Within LDA, a neutral Sr vacancy in SrTiO3 (R3m) (35-atom cell) (remark: doubtful: the moment doesn't fit the electron count, so bands are partly filled on this k-mesh) is found to have a calculated largest eigenvalue gap in the neighborhood of the Fermi level of 1.844 eV and a calculated E_LUMO − E_HOMO of 0.000 eV. Experiment gives undoped SrTiO3 (perovskite, Pm-3m) a band gap of 3.25 eV (indirect).
The (110) facet of SnSiO4 (I4_1/amd) (11.6 Å film) was studied in PBEsol, where its electron affinity (EA) equals 6.23 eV.
Within r²SCAN, a neutral silicon monovacancy (site 2 of 2) in Ge2Si (P3m1) (24-atom cell, Ge-rich) is found to have a defect formation energy of 2.64 eV.
The (110) facet of zinc-blende AlAs (4.1 Å film) was studied in PBE+D3(BJ), where its calculated bandgap equals 1.83 eV. When bulk AlAs (F-43m) is measured, the band gap is 2.16 eV.
CoYSrO4 (I4mm) was studied in r²SCAN (remark: doubtful: the average over energy may be far from the value at the Fermi level itself, and can even change the other way), where its D(E) averaged from about 0.4 eV below to about 0.4 eV above E_F equals 0.032 states/eV per atom.
Within PBE, a neutral bismuth antisite on the tellurium site (site 3 of 6) in Bi5SbTe9 (Cm) (30-atom cell) (remark: doubtful) is found to have a M_tot per cell of 0.474 μ_B and a maximum spin magnetic moment on a single atom of 0.040 μ_B.
SnSi3Ge4 (Cm) was studied in PBEsol, where its calculated E_LUMO − E_HOMO equals 0.000 eV.
Within PBEsol, the (001) facet of rock-salt InN (Fm-3m) (11.8 Å film) (remark: doubtful: it includes the strain energy of another functional's geometry) is found to have a γ_surf of 0.96 J/m².
The (100) facet of MgLi2 (Cmcm) (4.9 Å film) was studied in MEAM (force field), where its γ_surf equals 0.44 J/m².
Within r²SCAN+D3(BJ), a neutral Se-on-S antisite in Al4Te2SeS (P3m1) (32-atom cell, from the pure elements) (remark: doubtful: it includes the strain energy of another functional's geometry) is found to have a defect formation energy of 0.29 eV.
Within SevenNet-l3i5+D3(BJ) (machine-learned potential), AlGaO3 (R3c) is found to have a mean atomic volume of 9.2 Å³/atom.
Within rev-vdW-DF2, W2Nb2SSe7 (Pm) (remark: doubtful: it includes the strain energy of another functional's geometry) is found to have an enthalpy of formation of -0.72 eV atom⁻¹.
Within PBE+D3(BJ), a two-dimensional (2D) nanosheet of skippenite (Bi2Se2Te) (1 layer) is found to have an enthalpy of formation of -0.23 eV atom⁻¹.
Within PBEsol, arsenic on the sulfur site (site 2 of 2) in Zn3S2Se (P3m1) (1 in 8) is found to have a lattice parameter along the a axis of 3.849 Å, a cell parameter along the c axis of 9.551 Å, a mean distance between the dopant and its 4 nearest neighbours of 2.389 Å and an atomic volume change ΔΩ/Ω_0 of 1.073 %.
Within HSE06@PBE, Li3AsO4 (Pmn2_1) is found to have a calculated largest eigenvalue gap in the neighborhood of the Fermi level of 6.482 eV and a calculated E_LUMO − E_HOMO of 6.482 eV.
Within PBE, the (010) facet of Pd2GeSi (Pmc2_1) (6.2 Å film) (remark: doubtful: it includes the strain energy of another functional's geometry) is found to have a γ_surf of 1.43 J/m².
The (11-20) facet of Al3NiPt (P3m1) (4.2 Å film) was studied in PBE, where its γ_surf equals 1.51 J/m².
Within PBE, the (10-10) facet of TaN (P6_3/mmc) (7.6 Å film) is found to have a D(E) averaged from about 0.2 eV below to about 0.2 eV above E_F of 0.487 states/eV per atom.
Ga substituting for Sn (site 3 of 3) in PbSn3O4 (P4mm) (16.7% Ga) was studied in PBE+D3(BJ), where its lattice parameter along the a axis equals 3.819 Å, its cell parameter along the c axis equals 9.507 Å, its mean distance between the dopant and its 4 nearest neighbours equals 2.136 Å and its atomic volume change ΔΩ/Ω_0 equals -4.747 %.
Within PBE, defect chalcopyrite CdAl2Te4 (I-4) is found to have an enthalpy of formation of -0.47 eV atom⁻¹.
The (010) surface of AlGa5As6 (Cm) (6.1 Å film) was studied in r²SCAN, where its E_vac − E_VBM equals 5.40 eV.
Within LDA, the (11-20) surface of CoNiSi4 (R-3m) (7.6 Å film) is found to have an E_vac − E_F of 5.13 eV.
A sheet of 3R-MoS2 (R3m) (1 layer) was studied in LDA, where its calculated smallest valence-to-conduction band gap at the same k-point equals 1.782 eV.
The (100) facet of Co2YGe2 (I4/mmm) (7.8 Å film) was studied in r²SCAN, where its D(E) averaged from about 0.2 eV below to about 0.2 eV above E_F equals 0.765 states/eV per atom.
The (111) facet of In (Im-3m) (7.7 Å film) was studied in PBE, where its E_vac − E_F equals 3.83 eV. Measurements on In (I4/mmm) find a work function of 4.09 eV (polycrystal, photoelectric effect).
A neutral molybdenum antisite on the zirconium site in MoZrN2 (P-6m2) (36-atom cell, from the pure elements) was studied in PBE (remark: doubtful: it includes the strain energy of another functional's geometry), where its defect formation energy equals 1.68 eV.
Within PBEsol, Ga4PN3 (Cm) (remark: doubtful: it relaxed to a cell whose proportions differ from the given one's by over 8%) is found to have a D(E) averaged from about 0.4 eV below to about 0.4 eV above E_F of 0.100 states/eV per atom and a mixing energy relative to GaP and GaN in the R-3m structure of 73.79 meV atom⁻¹.
Within optB88-vdW, the (10-10) facet of SnLa2 (P6_3/mmc) (19.7 Å film) is found to have a D(E) averaged from about 0.2 eV below to about 0.2 eV above E_F of 1.157 states/eV per atom.
Within PBEsol, NaCl-type InAs (remark: doubtful) is found to have a D(E) averaged from about 0.4 eV below to about 0.4 eV above E_F of 0.521 states/eV per atom.
Antimony on the tin site in SnGe (R-3m) (1 in 14) was studied in r²SCAN (remark: doubtful: it includes the strain energy of another functional's geometry), where its energy of substitution equals 0.05 eV.
MoWGe2Si2 (Cmmm) was studied in PET-OMAD-S (machine-learned potential), where its Hill shear modulus equals 147.9 GPa and its VRH-averaged elastic modulus E equals 354.1 GPa.
The (11-20) facet of ZnSiP2 (P3m1) (7.6 Å film) was studied in PET-OMat-S (machine-learned potential), where its γ_surf equals 0.49 J/m².